Computed values

Task: estimate the WC result for PtIrFeV (Pmmm) (remark: doubtful: it includes the strain energy of another functional's geometry).
Answer: enthalpy of formation -0.39 eV per atom

Q: What does HISS give for AlGaAs2 (Cm)?
A: The theoretical band-gap energy is 2.06 eV.

Q: What does HSE06 give for In7As2Sb5 (R3m) (+0.75% uniaxial strain parallel to [11-20])?
A: The volume per atom is 33.3 Å³ per atom.

Q: What does HSE06 give for CuAgNa2Te2 (P-6m2)?
A: The theoretical band-gap energy is 1.19 eV.

Task: estimate the HSE06 result for TaNbSi3C5 (P3m1).
Answer: theoretical band-gap energy 0.00 eV

Task: estimate the HSE12s+SOC result for platinum digermanide (Fm-3m).
Answer: volume per atom 17.9 Å³ per atom
In the lab, PtGe2 (Pnnm) shows a volume of 17.39 Å³/atom (diffraction).

Q: What does PBEsol give for Cu3CrTeSe3 (R3m)?
A: The volume per atom is 21.8 Å³ per atom.

Q: What does r²SCAN give for LaBiAl2O6 (Imm2)?
A: The lowest optical phonon frequency at Γ (imaginary shown as negative) is 48.40 cm^-1 and the orientationally averaged refractive index in the long-wavelength limit is 2.227.

Task: estimate the r2SCAN+D3(BJ)-ATM result for Cu5Ge (Cmmm).
Answer: mean density of states in a window of roughly ±0.2 eV centred on EF 0.295 states/eV per atom

Task: estimate the PBEsol result for Cu4AgTa (F-43m).
Answer: bulk modulus K 186 GPa

Q: What does PET-MAD-S 1.6+D3(BJ) (machine-learned potential) give for Hf4N4At3Br (Fmm2)?
A: The volume per atom is 24.0 Å³ per atom.

Task: estimate the PET-OMAD-S+D3(BJ) (machine-learned potential) result for Zn2MgS2Se (I-4m2).
Answer: lowest optical phonon frequency at Γ (imaginary shown as negative) 69.47 cm^-1

Q: What does MACE-MPA-0 (machine-learned potential) give for Al2RhRu2Ti (P2/m)?
A: The volume per atom is 13.9 Å³ per atom.

Task: estimate the r2SCAN+rVV10 result for stannic oxide (Pnma).
Answer: enthalpy of formation -1.79 eV per atom
Experimentally, SnO2 (tetragonal, P42/mnm) has a formation enthalpy of -577.6 kJ/mol (298.15 K).

Task: estimate the optB88-vdW result for Rh3Ni3Sc2B4 (Cmmm).
Answer: mean density of states in a window of roughly ±0.4 eV centred on EF 0.444 states/eV per atom

Task: estimate the PBEsol result for Al4PSb3 (R3m) (remark: without LO-TO splitting).
Answer: maximum zone-center phonon frequency (no LO-TO splitting) 414 cm^-1

Task: estimate the HSE06 result for GaZrN2 (C2/m).
Answer: mean density of states in a window of roughly ±0.4 eV centred on EF 0.204 states/eV per atom

Task: estimate the HSE06 result for Al3In4Sb6As (R3m).
Answer: volume per atom 31.6 Å³ per atom

Task: estimate the PBEsol result for NiPt2W (I-4m2) (remark: without LO-TO splitting).
Answer: maximum zone-center phonon frequency (no LO-TO splitting) 212 cm^-1

Task: estimate the PET-MAD-S 1.6 (machine-learned potential) result for InCu2Mg3 (P4/mmm) (-1.5% isotropic strain within the (001) plane) (remark: without LO-TO splitting).
Answer: maximum zone-center phonon frequency (no LO-TO splitting) 276 cm^-1

Task: estimate the r²SCAN result for GaFe6Ge (P4/mmm).
Answer: lowest optical phonon frequency at Γ (imaginary shown as negative) 153.3 cm^-1

Task: estimate the PET-OMAD-S (machine-learned potential) result for SnTi2 (P6_3/mmc).
Answer: C44 45.50 GPa, Poisson's ratio (Voigt–Reuss–Hill average) 0.296, longitudinal sound velocity vl (polycrystalline) 5.253 km s⁻¹, polycrystalline shear wave velocity 2.828 km s⁻¹ and Debye temperature ΘD from the average sound velocity 360.8 K

Task: estimate the HSE06 result for InLuFr2I6 (Fm-3m).
Answer: theoretical minimum vertical band gap 3.301 eV

Q: What does BLYP give for B1 cadmium(II) oxide (+1.2% isotropic strain within the (001) plane)?
A: The lowest optical phonon frequency at Γ (imaginary shown as negative) is 199.5 cm^-1.